Computed values

[r2SCAN] Al3In2Sb2As3 [R3m]: volume = 27.6 Å³/atom
[PBE+D3(BJ)] TiMo2ReS8 [Imm2]: volume = 17.3 Å³/atom
[rSCAN] SrAl2TiO6 [R32]: volume = 10.1 Å³/atom
[PBEsol] PtNi [R-3m], ISPIN = 1: volume = 13.0 Å³/atom
[PBEsol] Sn2FeNiSm [I-4m2]: volume = 20.3 Å³/atom
[r2SCAN] β-Li2SO4, uniaxial strain ε = -0.75% along [010]: volume = 11.6 Å³/atom; vs observed: unstrained Li2SO4 (P21/c): volume = 11.70 Å³/atom (diffraction)
[PBE] wurtzite SnC: volume = 16.4 Å³/atom
[PET-OMAD-S (machine-learned potential)] B2 AlCo, at a pressure of 12 GPa: volume = 10.6 Å³/atom
[PBEsol] Cu2Mg [Fd-3m], at a pressure of 20 GPa: volume = 12.1 Å³/atom; vs observed: Cu2Mg (Fd-3m) at ambient pressure: volume = 14.42 Å³/atom (diffraction)
[LDA] AlGaP2 [P-4m2]: volume = 20.0 Å³/atom
[PBE] ZrSrO3 [R3m]: volume = 14.6 Å³/atom; vs observed: ZrSrO3 (Pnma): volume = 13.79 Å³/atom (diffraction)
[PBE] ordered Ga0.25Sc0.75N [Pmm2], at a pressure of 4 GPa: volume = 12.8 Å³/atom
[MACE-MPA-0 (machine-learned potential)] ordered Sn0.25Si0.25Ge0.5 [P3m1]: volume = 25.3 Å³/atom
[PBE] WTaCN [Pmm2]: volume = 10.8 Å³/atom
[GFN1-xTB (tight binding)] NiCoSi2 [Pmn2_1], +2% equibiaxial strain in (100): volume = 13.0 Å³/atom
[PBEsol] CdTe: volume = 34.2 Å³/atom; vs observed: volume = 34.01 Å³/atom (diffraction)
[PBEsol] ZnCd3SSe3 [Cm], +3% equibiaxial strain in (001): volume = 26.4 Å³/atom
[PBEsol] GaCuSe2 [P4/mmm], uniaxial strain ε = +1.5% along [001]: volume = 17.9 Å³/atom; vs observed: unstrained GaCuSe2 (I-42d): volume = 21.76 Å³/atom (293 K, diffraction)
[MACE-MPA-0 (machine-learned potential)] Al5Zn2 [C2/m], -3% equibiaxial strain in (001): volume = 15.8 Å³/atom
[PBEsol] InAlAsBi [Pmm2], -1% equibiaxial strain in (100): volume = 29.4 Å³/atom
[PBEsol] FeF2 [P4_2/mnm], uniaxial strain ε = +2% along [110] (remark: not the ground state): volume = 11.8 Å³/atom; vs observed: unstrained FeF2 (P42/mnm): volume = 12.17 Å³/atom (diffraction)
[PBE] MnSe [I-4m2]: volume = 24.5 Å³/atom; vs observed: MnSe (P63mc): volume = 24.70 Å³/atom (diffraction)
[PBE] PtSi [P2_13]: volume = 15.2 Å³/atom; vs observed: PtSi (Pnma): volume = 14.79 Å³/atom (diffraction)
[LDA] ordered GaAs0.875P0.125 [P3m1], -1.6% equibiaxial strain in (0001): volume = 21.2 Å³/atom